{"formula": "Li2SiO3", "sg": "Cmc21, No. 36", "xc": "G0W0 with the Bethe-Salpeter equation (from r²SCAN)", "remark": "estimated for the indirect exciton, with the direct one at 8.12 eV", "calculated optical bandgap at the G0W0/BSE level [eV]": 7.76}
{"formula": "Mg4BeSi5F30", "sg": "P1", "xc": "G0W0 with the Bethe-Salpeter equation (from r²SCAN)", "calculated optical bandgap at the G0W0/BSE level [eV]": 12.00, "calculated binding energy of the exciton associated with the optical gap [eV]": 1.57}
{"formula": "BaGe2As2", "sg": "P42mc", "xc": "G0W0 with the Wannier-Mott model (from r²SCAN)", "remark": "estimated for the indirect exciton, with the direct one at 1.06 eV, and with the binding by the Wannier-Mott model", "calculated optical bandgap at the G0W0/BSE level [eV]": 0.82}
{"formula": "ScNaGeS4", "sg": "Pnma, No. 62", "xc": "G0W0 with the Bethe-Salpeter equation (from r²SCAN)", "calculated optical bandgap at the G0W0/BSE level [eV]": 2.87, "lowest zero-momentum exciton energy E_X (G0W0/BSE) [eV]": 2.93, "calculated binding energy of the exciton associated with the optical gap [eV]": 0.25}
{"formula": "olivine-type Al2BeO4", "experimental value": "band gap 9.0 eV (chrysoberyl, single crystal)", "xc": "G0W0 with the Bethe-Salpeter equation (from r²SCAN)", "calculated optical bandgap at the G0W0/BSE level [eV]": 9.49, "lowest zero-momentum exciton energy E_X (G0W0/BSE) [eV]": 9.49, "calculated binding energy of the exciton associated with the optical gap [eV]": 0.55}
{"formula": "gamma-GaSe", "sg": "R3m, No. 160", "experimental value": "band gap 2.1 eV (Photoluminescence)", "xc": "G0W0 with the Wannier-Mott model (from r²SCAN)", "remark": "with the binding by the Wannier-Mott model", "calculated optical bandgap at the G0W0/BSE level [eV]": 2.05}